Simulation summary

perovskite BaSnO₃ was studied in sX-LDA, where its volume per atom equals 13.4 A^3/atom. In the lab, it shows a volume of 13.87 Å³/atom (diffraction). Within B3LYP, wolframite-type GaTaO₄ (P2/c) (+2.4% biaxial strain in the (001) plane) is found to have a volume per atom of 11.2 A^3/atom.